Compound & Symmetry & Case & Theory & Remark & Result & measured \\
\hline
ScAl$_{2}$N$_{3}$ & P3m1, no. 156 & external pressure of 12 GPa & r²SCAN & without LO-TO splitting & highest zone-center phonon frequency 846 cm⁻¹ & - \\
GeC & P-6m2 & -3% biaxial strain in the (0001) plane & GFN1-xTB (tight binding) & - & lowest optical phonon at the zone centre (negative if imaginary) 93.05 cm⁻¹ & - \\
CuSc$_{3}$As$_{2}$Te$_{2}$ & P$\bar{4}$m2, no. 115 & - & r²SCAN & - & volume 29.2 Å³ per atom & - \\
Fe$_{3}$Pt$_{6}$MnNi$_{2}$ & C2/m, no. 12 & - & HISS & not the ground state; doubtful: it relaxed to a cell whose proportions differ from the given one's by over 8% & net magnetic moment 1.57 μB per atom & - \\
BaYAuTe$_{3}$ & P2$_{1}$/m, no. 11 & - & GGA-PBEsol & - & bulk modulus 37 GPa & - \\
GeS$_{2}$O$_{8}$ & C2/m, no. 12 & - & LDA & - & hole mass (harmonic mean over directions) 4.259 m_e & - \\
MgBeGe$_{2}$P$_{4}$ & I$\bar{4}$, no. 82 & under biaxial strain of -1% in the (110) plane & GGA-PBEsol & - & energy relative to the unstrained cell 1.942 meV/atom; mean in-plane stress, positive in tension -1.599 GPa & - \\
TaNbCo$_{3}$Cu & R3m, no. 160 & under biaxial strain of +1.5% in the (0001) plane & GGA-PBEsol & - & lowest optical phonon at the zone centre (negative if imaginary) -83.70 cm⁻¹ & - \\
LiCuGa2Se4 & I-42m & +1% uniaxial strain along [100], other dimensions held & BEEF-vdW & - & energy relative to the unstrained cell 0.453 meV/atom; uniaxial stress, positive in tension 0.651 GPa & - \\
YGaO$_{2}$S & P4mm, no. 99 & - & GGA-PBEsol & - & mean electron effective mass 0.25 electron masses & - \\
NaSrZnBi & F-43m & - & r²SCAN & - & density 5.381 g/cm³; mean distance to the nearest neighbour 3.379 Å; lattice constant a 7.804 Å; mean distance from the Zn site to its 8 nearest neighbours 3.379 Å & - \\
KTl$_{2}$InBr$_{4}$ & P2/m, no. 10 & - & GGA-PBEsol & - & volume 35.0 Å³ per atom & - \\
BaPtZn & P6$_{3}$/mmc, no. 194 & - & GGA-PBEsol & - & lowest optical phonon at the zone centre (negative if imaginary) 49.86 cm⁻¹; resistivity from phonons at 300 K (in the basal plane) 15.43 μΩ cm; resistivity from phonons at 300 K (along c) 23.79 μΩ cm; electron-phonon coupling constant λ 0.243; electrons' mean free path at 300 K 13.57 nm & - \\
BAl3PSb3 & R3m & - & HSE & - & formation energy 0.13 eV per atom & - \\
L12 VPd$_{3}$ & - & - & PBEsol+DMFT & - & calculated band gap 0.00 eV & - \\
Hg$_{3}$SSe$_{2}$ & P31m, no. 157 & - & r²SCAN & without LO-TO splitting & highest zone-center phonon frequency 253 cm⁻¹ & - \\
ordered Mg$_{0.5}$Hg$_{0.5}$Se & P4/mmm, no. 123 & - & TASK & - & calculated band gap 0.00 eV & - \\
ordered Cs$_{0.5}$Rb$_{1.5}$Se & P$\bar{4}$m2, no. 115 & - & HSE & without LO-TO splitting & highest zone-center phonon frequency 107 cm⁻¹ & - \\
Nb$_{3}$NiMo$_{4}$ & P4/mmm, no. 123 & - & HSE & - & density of states within about 0.2 eV of the Fermi level 0.575 states/eV per atom & - \\
NbRu$_{5}$ & P$\bar{6}$2m, no. 189 & - & PET-OMAD-S (machine-learned potential) & without LO-TO splitting & highest zone-center phonon frequency 228 cm⁻¹ & - \\
Mg$_{2}$PdAg & Fm$\bar{3}$m, no. 225 & - & r²SCAN & - & volume 16.8 Å³ per atom & - \\
3C-SiC & F$\bar{4}$3m, no. 216 & - & PET-MAD-S 1.6 (machine-learned potential) & - & volume 10.3 Å³ per atom & volume = 10.35 Å³/atom (diffraction) \\
vacancy-ordered double perovskite Rb$_{2}$TiCl$_{6}$ & Fm$\bar{3}$m, no. 225 & - & r²SCAN & - & mean electronic relative permittivity 3.107; long-wavelength refractive index (mean over directions) 1.763; birefringence (extraordinary less ordinary index) 0.000 & - \\
In$_{3}$Al$_{2}$N$_{2}$As$_{3}$ & R3m, no. 160 & - & HSE & - & calculated band gap 0.00 eV & - \\